First-principles data

At the DFT (PBEsol) level, Ni3 Sb1 (111) (Pm-3m, #221) (slab thickness = 6.4 Å) shows a WF of 4.65 eV.
Experimentally, Nb1 O4 Sc1 (P2/c) has an optical gap of 4.8 eV (from a fit with excitons, not a Tauc plot, at room temperature, by diffuse reflectance, on a powder). According to r2SCAN+D3(BJ)-ATM, Nb1 O4 Sc1 (010) (C2/c, #15) (slab thickness = 15.7 Å) (remark: doubtful: the cells may differ in a second way, such as a distortion that only some of them made, so their differences needn't come from the stated change) has a calculated minimum vertical band gap of 3.832 eV.
At the r2SCAN meta-GGA level, Au1 Ca2 Sr1 (010) (Pnma, #62) (slab thickness = 5.0 Å) shows a WF of 2.57 eV.
According to GAM, neutral Ti on the Ni site in In1 Ni1 Ti1 Zn1 (F-43m, #216) (32-site supercell, all Δμ = 0 relative to the elemental phases) (remark: doubtful: it includes the strain energy of another functional's geometry) has a formation energy of 1.39 eV.
According to mBEEF, Se substituting for Te (next to 4 Cd) in Cd3 Hg1 Te4 (Amm2, #38) (substituted fraction x = 1/16) (remark: doubtful: it includes the strain energy of another functional's geometry) has an energy of substitution of -0.20 eV.
According to rVV10, a neutral Cl vacancy (site 1 of 3) in Be2Cl3I (Cm) (36-atom cell, from the pure elements) has a formation energy of 4.32 eV.
At the HSE12s level, La substituting for Ta in α-Ta2C (P-3m1) (1 in 18) shows a density of states N(E) averaged over approximately E_F ± 0.4 eV of 0.306 states/eV per atom.
According to DFT (PBEsol), Cu1 Si2 Zr1 (100) (P4/nmm, #129) (slab thickness = 3.7 Å) has a WF of 4.69 eV.
At the DFT (PBEsol) level, N substituting for O in Ba2 O6 Sn1 Ti1 (Fm-3m, #225) (substituted fraction x = 1/24) shows a net spin magnetic moment per cell of 0.999 μB and a largest local magnetic moment (spin contribution) of 0.458 μB.
At the DFT (PBEsol) level, Mn1 Pd10 (001) (C2/m, #12) (slab thickness = 17.7 Å) shows a density of states N(E) averaged over approximately E_F ± 0.2 eV of 1.628 states/eV per atom, a spin polarization around the Fermi energy of 8.96 % and a largest local magnetic moment (spin contribution) of 3.879 μB.
At the PBEsol+D3(BJ) level, Sb substituting for Te in Te (Pm-3m) (1 in 64) shows a density of states N(E) averaged over approximately E_F ± 0.4 eV of 0.598 states/eV per atom.
According to r2SCAN meta-GGA, Mn substituting for Sc in Sc6MoO12 (R-3) (1 in 18) has an energy of substitution of 4.68 eV.
According to HSE12, a neutral Mo-on-Hf antisite (site 3 of 3) in Hf3MoC2Si2 (P3m1) (32-atom cell) has a density of states N(E) averaged over approximately E_F ± 0.4 eV of 0.254 states/eV per atom.
At the DFT (PBEsol) level, Al1 N2 Si1 Ti4 (11-20) (P-6m2, #187) (slab thickness = 7.4 Å) shows a density of states N(E) averaged over approximately E_F ± 0.2 eV of 0.625 states/eV per atom.
According to r2SCAN meta-GGA, Cu2 Ge1 Hg1 Se2 Te2 (Fmm2, #42) has a density of states N(E) averaged over approximately E_F ± 0.2 eV of 0.072 states/eV per atom.
At the DFT (PBEsol) level, Au4 Cd4 In1 Sn3 (P-43m, #215) shows a mean atomic volume of 23.0 Å³ per atom.
At the DFT (PBEsol) level, Ir substituting for Ru in Ag1 F6 Ru1 (P-31c, #163) (substituted fraction x = 1/6) shows an energy of substitution of 1.64 eV.
At the HSE06 hybrid DFT level, Ag substituting for Pd in B1 Cu2 Pd6 (Fm-3m, #225) (substituted fraction x = 1/24) (remark: doubtful) shows a density of states N(E) averaged over approximately E_F ± 0.4 eV of 0.276 states/eV per atom.
At the WC level, Nb8 Pd1 (I4/mmm, #139) shows a density of states N(E) averaged over approximately E_F ± 0.4 eV of 0.952 states/eV per atom.
According to HSE06 hybrid DFT, the neutral N vacancy (site 1 of 2) in N3 Sr3 V1 (Cmcm, #63) (28-atom simulation cell) has a calculated max. energy gap near E_F of 0.645 eV, a calculated HOMO-LUMO gap of 0.645 eV and a net spin magnetic moment per cell of 1 μB.
According to r2SCAN meta-GGA, the neutral Ru vacancy in Ge2 La1 Ru2 Sr1 (P4mm, #99) (24-site supercell, all Δμ = 0 relative to the elemental phases) has a formation energy of 1.28 eV.
According to HSE06 hybrid DFT, the (110) surface of Y8IrZn2 (C2/m) (9.6 Å film) has a density of states N(E) averaged over approximately E_F ± 0.2 eV of 0.818 states/eV per atom.
According to DFT (PBEsol), Al2 Au2 Y1 (100) (I4/mmm, #139) (slab thickness = 6.1 Å) has a density of states N(E) averaged over approximately E_F ± 0.2 eV of 0.665 states/eV per atom.
At the optPBE-vdW level, Rh substituting for Co in MnCo2Sn (Fm-3m) (1 in 16) shows a density of states N(E) averaged over approximately E_F ± 0.4 eV of 0.418 states/eV per atom, a net spin magnetic moment per cell of 40.1 μB and a largest local magnetic moment (spin contribution) of 3.166 μB.